{"formula": "cubic boron monoarsenide", "sg": "#216", "case": "Hf dopant on a B site, 1E20 defects/cm3 of charge +1, Hf relaxes away from the ideal site, phonon scattering by carriers not included", "xc": "r2SCAN + T-matrix and Boltzmann transport", "remark": "this method missed its lab check on dopants that give free carriers", "κ_lat(200 K) [W/(m·K)]": 106, "κ_lat(400 K) [W/(m·K)]": 71.2, "κ_lat(600 K) [W/(m·K)]": 58.9}
{"formula": "Mo_3 on Si(100)-(2×1) fully terminated by H at one H per dimer atom", "case": "lowest-energy isomer located, incl. any surface reaction", "xc": "rev-vdW-DF2", "remark": "the same calculation in r2SCAN+rVV10 missed its lab check; it reacts with the surface, and a lower structure may well be missing", "energy per atom relative to the bulk metal [eV]": 2.12, "binding energy per atom relative to free atoms (positive = bound) [eV]": 4.64}
{"formula": "clean Mo(110)", "case": "C atom (in C2H5N; bonded to 2 H and N, and to 3 Mo of the surface) of the adsorbed product of the step NMe2* → MeN=CH2* + H* (earlier: NMe2 is adsorbed alone), θ = 0.89 nm⁻²", "xc": "PBEsol ΔSCF on r2SCAN+rVV10 geometries", "remark": "not checked against measurements; the product may have lower forms", "core-level C 1s binding-energy shift (relative to C bonded to 3 H and N in gaseous HNMe2, after adding the adsorbate-free surface's work function) [eV]": -1.62}
{"formula": "amorphous InGaZnO4 with a low mass density of 5.53 g cm⁻³", "case": "Zn atom (neighbours O at 1.93, 1.98, 2.06 and 2.13 Å; nearest metal Zn at 2.80 Å; 3.3 Å from the defect) at interstitial H (charge +1; as a hydroxyl; nearest metals In at 2.5 Å, Zn at 2.6 Å, Zn at 2.8 Å, Ga at 2.9 Å and Zn at 3.2 Å)", "xc": "HSE06 ΔSCF on r2SCAN geometries", "remark": "not checked against measurements; a learned potential made the glass; without the cell's charged background, about 0.2 eV higher per unit of positive charge", "Zn 2p core-level binding energy shift relative to the Zn average in the defect-free film [eV]": 0.68}
{"formula": "gaseous TiF4(PH3)", "case": "name: tetrafluoro(phosphine)titanium", "xc": "ωB97M-V without VV10//ωB97X-D3(BJ)", "dipole moment μ [D]": 4.00}
{"formula": "the gas-phase ion-pair formation e⁻ + Ru(chd)(CO)3 → Ru(CO)3⁻ + chd⁺ + e⁻", "case": "chd: 1,3-cyclohexadiene", "xc": "PBE0-D3(BJ)//ωB97X-D3(BJ)", "remark": "not checked against measurements", "0 K thermochemical threshold energy [eV]": 8.76}
{"formula": "clean NiSi(010) (Pnma setting, b the shortest axis)", "case": "C atom (bonded to H and 2 C, and to Si of the surface; one of 2 alike) of intact adsorbed NiCp2, θ = 0.89 nm⁻²", "xc": "RPBE ΔSCF on r2SCAN+rVV10 geometries", "remark": "its lab check passed, but had no case like this; the thin slab distorts; the surface is metastable, as it has a lower form; partly dissociated, with a bond stretched by over 18%", "C 1s core-level binding energy (CLBE, Fermi-level reference, aligned to one measured peak) [eV]": 283.98}
{"formula": "silicon nitride wet-etch step in which H2O cleaves the Si-N bond of the model cluster SiF3-N(SiH3)2 in aqueous solution", "case": "+3 explicit H2O, pure H2O, associative, not the lowest path found", "xc": "ωB97M-V/SMD//B3LYP-D4", "remark": "this method missed its lab check; ωB97M-V's Si-N barriers are far below those from measured etch rates", "effective activation Gibbs energy at 25 °C (maximum rise above the lowest preceding minimum, reactants included) [kJ/mol]": 31.1}
{"formula": "gas-phase reaction [Ca(acac)2]2 → 2 Ca(acac)2", "case": "acac: acetylacetonato", "xc": "ωB97M-V//PBE0-D3(BJ)", "remark": "not checked against measurements", "ΔH_diss at 298 K [kJ/mol]": 171.7, "reaction Gibbs free energy at 298 K and 1 bar [kJ/mol]": 116, "reaction Gibbs free energy at 500 K and 1 bar [kJ/mol]": 77, "reaction Gibbs free energy at 700 K and 1 bar [kJ/mol]": 37}
{"formula": "amorphous In-Ga-Zn oxide (In:Ga:Zn = 1:1:2)", "case": "O atom (neighbours Ga at 1.89 Å (which has 3 O), Zn at 1.98 Å (4 O), Zn at 2.07 Å (4 O), In at 2.27 Å (6 O); 2.43 Å from the defect) at an O vacancy (charge 0; the missing O was bonded to 2 Ga and 1 Zn; nearest metals Ga at 1.4 Å, Ga at 1.4 Å, Zn at 2.1 Å, In at 3.1 Å and Zn at 3.2 Å)", "xc": "r2SCAN ΔSCF", "remark": "not checked against measurements; a learned potential made the glass", "O 1s core-level binding energy shift relative to the O average in the defect-free film [eV]": 0.24}
{"formula": "zincite (zinc monoxide)", "case": "N in an interstitial position, total magnetization (μB): 0 for q = +3, 1 for q = +2", "xc": "HISS", "remark": "the same atoms are lower as another defect; one charge is never the lowest (negative U); such values missed their lab check", "energy released on relaxing charge state +3 from the equilibrium geometry of charge state +2 to its own [eV]": 1.61, "Huang–Rhys factor for lattice relaxation after the charge-state change +2 → +3, evaluated in charge state +3": 60, "effective phonon energy ħΩ in charge state +3, along the +3/+2 configuration coordinate [meV]": 25, "energy released on relaxing charge state +2 from the equilibrium geometry of charge state +3 to its own [eV]": 1.68, "Huang–Rhys factor for lattice relaxation after the charge-state change +3 → +2, evaluated in charge state +2": 63, "effective phonon energy ħΩ in charge state +2, along the +3/+2 configuration coordinate [meV]": 24}
{"formula": "free-standing (110) slab of monoclinic (P21/c) HfO2 with 10 cation layers", "case": "bare surfaces", "xc": "r2SCAN+rVV10", "remark": "not checked against measurements", "effective coordination number (ECoN) of cation layer 1, counted from the surface (average of the two surfaces)": 5.3, "effective coordination number (ECoN) of cation layer 2, counted from the surface (average of the two surfaces)": 6.5, "effective coordination number (ECoN) of cation layer 3, counted from the surface (average of the two surfaces)": 6.7, "effective coordination number (ECoN) of cation layer 4, counted from the surface (average of the two surfaces)": 6.7, "effective coordination number (ECoN) of cation layer 5, counted from the surface (average of the two surfaces)": 6.8}
{"formula": "SiC (carborundum)", "sg": "#186", "case": "one Al atom replacing one Si atom at the (4,2)-type single Shockley SF on (0001), 6H polytype, Zhdanov symbol read towards the Si-terminated face, charge state q = -1", "xc": "HSE06 on r2SCAN geometries", "remark": "not checked against measurements", "dopant segregation energy at the site closest to the fault plane, taken from the side of the polar fault with the lower dopant energy, negative values meaning segregation is favored [eV]": 0.004, "dopant segregation energy at the most favorable site near the fault, taken from the side of the polar fault with the lower dopant energy, negative values meaning segregation is favored [eV]": -0.045}
{"formula": "β-Si3N4", "sg": "P63/m", "case": "Ti on Si's site, charge -2, spin 1, about Cs symmetry, nucleus: Si with 4 N at 1.64 to 1.74 Å, 3.17 Å from the atom with the most spin", "xc": "HSE", "remark": "the isotropic part lacks core polarization", "²⁹Si principal hyperfine coupling constant (smallest in magnitude) [MHz]": -10.4, "²⁹Si A-tensor principal component of second-largest magnitude [MHz]": -10.9, "largest-magnitude principal value of the ²⁹Si hyperfine tensor [MHz]": -13.0}
{"formula": "Cu", "sg": "Fm-3m", "case": "Mo-S pair (Mo on Cu's site and S on Cu's site), 108-site supercell, 2.38 Å apart, on lattice sites 2.53 Å apart, sharing 4 host neighbours", "xc": "r²SCAN", "remark": "this method missed its lab check on indium's pairs in Cu and Ag; the interaction reaches far, so further shells and periodic images may matter", "binding energy (positive for attraction) [eV]": 0.311}
{"formula": "the reaction SiF3CH3* → SiF2CH3* + F* on Si-terminated C49-TiSi2(021) (axes a < c < b)", "xc": "rev-vdW-DF2", "remark": "not checked against measurements", "ΔE of reaction with adsorbates at infinite separation [eV]": -0.26}
{"formula": "AlIr", "sg": "#221", "case": "freestanding 1.91 nm thick membrane with (110) surface orientation, made, 9 atomic layers thick, [001] transport direction, T = 300 K", "xc": "r²SCAN", "remark": "not checked against measurements", "conductance per unit width in the ballistic limit (Fermi energy shifted by -0.2 eV) [G₀/nm]": 13.1, "conductance per unit width in the ballistic limit (Fermi energy shifted by -0.1 eV) [G₀/nm]": 12.5, "conductance per unit width in the ballistic limit (Fermi energy shifted by +0.1 eV) [G₀/nm]": 11.7, "conductance per unit width in the ballistic limit (Fermi energy shifted by +0.2 eV) [G₀/nm]": 10.9}
{"formula": "+2 charged peroxide defect (self-trapped holes) in amorphous indium gallium zinc oxide (In:Ga:Zn = 10:1:1)", "case": "located within a few Å of an O atom contributing to the VBM, whose bonds were originally 1.99 Å to Zn and 2.00 and 2.05 Å to In", "xc": "DD-PBE0", "remark": "a learned potential made the glass; not checked against measurements, and a related check on crystals missed; one site in one model; includes a lasting rearrangement of the glass", "transition level (+2/0) below E_c [eV]": 1.57, "transition level (+2/0) above E_v [eV]": 1.22}
{"formula": "bixbyite In2O3", "sg": "Ia-3", "case": "Ti on In's site next to interstitial O, charge 0, spin 1/2, on the In site with 6 O at a mean 2.19 Å, about C1 symmetry, nucleus: O with 1 Ti at 2.10 Å, 3 In at 2.12 to 2.23 Å and 1 O at 2.40 Å, 2.4 Å from the atom with the most spin", "xc": "HSE", "remark": "this charge is never the stable one", "smallest-magnitude principal value of the ¹⁷O hyperfine tensor [MHz]": -4.52, "intermediate-magnitude principal value of the ¹⁷O hyperfine tensor [MHz]": -4.93, "¹⁷O A-tensor eigenvalue of largest magnitude [MHz]": -21.4, "core contribution to the ¹⁷O Fermi contact term [MHz]": 4.62}
{"formula": "Pt2Si (diplatinum silicide)", "sg": "#139", "case": "Si-rich by 0.2 at.%", "xc": "PBEsol + transition-state theory with r2SCAN vibrations", "remark": "the same calculation in r2SCAN missed its lab check on diffusion in compounds; a lower path may exist", "E_a of Pt net-transport diffusivity (not tracer) at 300 °C, ⊥ c [eV]": 0.87, "common logarithm of the basal-plane net-transport diffusivity (not the tracer value) of platinum in cm²/s at 100 °C": -18.1, "common logarithm of the basal-plane net-transport diffusivity (not the tracer value) of platinum in cm²/s at 300 °C": -14.0, "common logarithm of the basal-plane net-transport diffusivity (not the tracer value) of platinum in cm²/s at 400 °C": -12.9}
{"formula": "amorphous In-Ga-Zn oxide (In:Ga:Zn = 2:1:3)", "case": "O vacancy (charge +1; the missing O was bonded to 1 Ga and 2 Zn; nearest metals Ga at 1.7 Å, Zn at 2.0 Å, Zn at 2.1 Å, Zn at 3.0 Å and Ga at 3.5 Å)", "xc": "r²SCAN", "remark": "not checked against measurements; a learned potential made the glass; this form is never the stable one in HSE06", "standard deviation of the full EPR spectrum due to In, Ga and H hyperfine splittings [mT]": 80.3, "standard deviation of the full EPR spectrum due to In, Ga and H hyperfine splittings excluding the largest-contributing nucleus [mT]": 12.4, "participation ratio P of the spin distribution (~160-atom cell, whole cell = 1)": 0.040}
{"formula": "clean Ru(0001)", "case": "tetrakis(dimethylamido)hafnium adsorbed on a full inhibitor layer of butanethiol (bound by BuSH → C4H9S* + ½ H2; 5.7 per nm²), surface cell area 1.57 nm²", "xc": "r2SCAN+rVV10", "remark": "not checked against measurements", "adsorption energy for molecular (undissociated) adsorption, negative if favorable [eV]": -0.58}
{"formula": "rutile-type cobaltous fluoride", "xc": "RPBE//rev-vdW-DF2", "remark": "not checked against measurements; open d shells are described poorly without a U", "E_f [eV atom⁻¹]": -1.68, "experiment": "formation enthalpy = -674 kJ/mol (powder, 298 K, solid-electrolyte emf against Ni/NiF2)"}
{"formula": "Ba2NiSi3", "sg": "#189", "case": "r2SCAN lattice parameters and atomic positions", "xc": "PBEsol + Boltzmann transport with a constant mean free path", "remark": "not checked against measurements", "orbital MR (B ⊥ I, Bλ = 100 T nm, three-axis average) [%]": 2.5, "orbital MR (B ⊥ I, Bλ = 1000 T nm, three-axis average) [%]": 83, "three-axis-averaged longitudinal orbital magnetoresistance at Bλ = 100 T·nm [%]": 1.1, "three-axis-averaged longitudinal orbital magnetoresistance at Bλ = 1000 T·nm [%]": 25}